Calculations on defect chalcopyrite cadmium gallium telluride in I-4, #82 with PET-OMAD-S (machine-learned potential) yield an E_form of -0.32 eV atom⁻¹.
With DFT-PBE, we obtain for Ge2N2O in Cmc21 (remark: doubtful: it includes the strain energy of another functional's geometry) an E_form of -0.47 eV atom⁻¹.
With PET-OMat-S (machine-learned potential), we obtain for CsCl-type iron rhodium a cell volume per atom of 13.5 Å³/atom. When it is measured, the volume is 13.41 Å³/atom (diffraction).
With DFT-PBEsol, we obtain for ordered W₀.₅Mo₀.₅O₃ in Pc, #7 a calculated largest E_g near the Fermi energy of 1.622 eV and a calculated energy gap between occupied and unoccupied states of 1.622 eV.
Calculations on the (001) surface of rock-salt ScSe in Fm-3m (10.9 Å film) with DFT-PBEsol yield a calculated band gap of 0.00 eV.
With HSE06@PBE, we obtain for ordered Mg₀.₅Zn₀.₅O(11-20) surface in R-3m, #166 (9.0 Å film) a calculated direct gap E_g,dir of 2.880 eV. In experiments on Mg0.5Zn0.5O (alloy, P63mc), the band gap is 4.5 eV (film).
With DFT-PBEsol, we obtain for Ta₂NbCN₂(010) surface in Amm2, #38 (18.5 Å film) (remark: doubtful: it includes the strain energy of another functional's geometry) a γ_surf of 3.56 J m⁻².
Calculations on Si substituting for As (site 2 of 5) in In4Ga2PAs5 in P3m1 (1 in 15) with DFT-PBEsol yield a unit-cell parameter a of 4.170 Å, a c-axis lattice parameter of 20.56 Å, an average distance from the dopant site to its 4 nearest neighbors of 2.541 Å and a change in average atomic volume of -0.330 %.
Calculations on epsilon-cobalt monosilicide(001) surface (6.6 Å film) with DFT-PBEsol (remark: doubtful: it includes the strain energy of another functional's geometry) yield a γ_surf of 2.25 J m⁻².
With PBEsol+D3, we obtain for a two-dimensional (2D) nanosheet of SiGe₅P₆ an enthalpy of mixing from the two-dimensional end members GeP and SiP of the same structure type of 1.400 meV/atom.
Calculations on gallium replacing silicon in GeSiN₂O in Cm, #8 (1 in 6) with WC (remark: doubtful: it includes the strain energy of another functional's geometry) yield a substitutional energy of 3.99 eV.
With vdW-DF-cx, we obtain for a sheet of SnGeS2Se2 in Pm (2 layers) (remark: doubtful) an E_vac − E_VBM of 5.75 eV.
Calculations on InGaTe₅ in I-4, #82 with DFT-PBEsol (remark: doubtful) yield a static dielectric constant κ of 25.4.
With DFT-PBEsol, we obtain for Se substituting for Cl in Cd2PCl in R3m (under +2.4% of biaxial strain in the (0001) plane (on the ordered crystal's own axes), 1 in 7) a substitutional energy of 0.23 eV.
Calculations on a neutral native gallium interstitial in nickel gallium sulfide (NiGa₂S₄) in C2/m, #12 (28-atom cell, from the pure elements) with DFT-PBEsol (remark: doubtful: it includes the strain energy of another functional's geometry) yield a formation energy of 0.36 eV.
Calculations on Au₄Ag(001) surface in C2/m, #12 (12.3 Å film) with EAM (force field) yield a γ_surf of 1.28 J m⁻².
Calculations on InAlPAs(11-20) surface in R3m, #160 (16.3 Å film) with HSE06@PBE yield a calculated direct gap E_g,dir of 1.804 eV.
With DFT (LDA), we obtain for ilmenite-type magnesium metagermanate(0001) surface in R-3, #148 (18.6 Å film) an E_vac − E_VBM of 6.20 eV.
With DFT-PBE, we obtain for Heusler MnNi2Ge in Fm-3m a net magnetic moment μ of 0.99 μ_B/atom.
With DFT (LDA), we obtain for the (10-10) surface of TiMoN2 in P-3m1 (9.7 Å film) a workfunction of 4.50 eV.
With DFT (r2SCAN), we obtain for barium replacing cesium in cesium hexabromoselenate (Cs₂SeBr₆) in Fm-3m, #225 (1 in 8) (remark: doubtful) a substitutional energy of -1.73 eV.
With DFT (r2SCAN), we obtain for Ta substituting for W in a sheet of WMoS3Te (25% Ta) (remark: doubtful: the moment doesn't fit the electron count, so bands are partly filled on this k-mesh) a total magnetic moment per cell of 0.778 μ_B and a maximum site-projected spin moment of 0.155 μ_B.
Calculations on the (010) surface of AgCuS2 in P21/c (4.8 Å film) with DFT-PBEsol yield an average DOS within approximately ±0.2 eV of the Fermi level of 0.722 states/eV per atom.
Calculations on a neutral native nitrogen interstitial in HfVN₂ in P3m1, #156 (under +2.4% of biaxial strain in the (0001) plane, 36-atom cell) with WC yield an average DOS within approximately ±0.4 eV of the Fermi level of 0.503 states/eV per atom.
With MACE-MPA-0 (machine-learned potential), we obtain for Cd₂Mn₃O₈ in P6₃mc, #186 an elastic stiffness c44 of 20.06 GPa.
With RPBE, we obtain for a neutral tellurium vacancy in t-tellurium (27-atom cell, from the pure elements) (remark: doubtful: it includes the strain energy of another functional's geometry) a formation energy of 0.43 eV. When Te (P3121) is measured, the vacancy formation energy is 0.8 eV (single crystal, approximate, from quenched-in acceptor concentration attributed to vacancies, quenching).
With DFT-PBE, we obtain for D019 Ni₃Sn(0001) surface (4.3 Å film) a calculated band gap of 0.00 eV. In experiments on bulk Ni3Sn (P63/mmc), the band gap is 0 eV (a metal, no gap).
With optB88-vdW, we obtain for bismuth replacing tin in TiSnS₂Se₂ in P3m1, #156 (1 in 4) (remark: doubtful: it includes the strain energy of another functional's geometry) a substitutional energy of 1.05 eV.
With DFT-PBEsol, we obtain for the (001) surface of NbAl12 in Im-3 (3.8 Å film) an average DOS within approximately ±0.2 eV of the Fermi level of 0.715 states/eV per atom.
Calculations on a neutral vacancy on the carbon sublattice in ordered Sn₀.₇₅Si₀.₂₅C in P-43m, #215 (32-atom cell, from the pure elements) with DFT (LDA) (remark: doubtful: it includes the strain energy of another functional's geometry) yield a formation energy of 1.56 eV.
With PBE+D3(BJ), we obtain for a two-dimensional (2D) nanosheet of tetradymite-type Sb₂SeTe₂ in R-3m, #166 (2 layers) an EA of 4.32 eV.
Calculations on a two-dimensional (2D) nanosheet of monoclinic indium monoselenide (2 layers) with DFT (LDA) yield an EA of 4.22 eV. Experimentally, InSe (layered, R3m) has an electron affinity of 4.45 eV (few layers).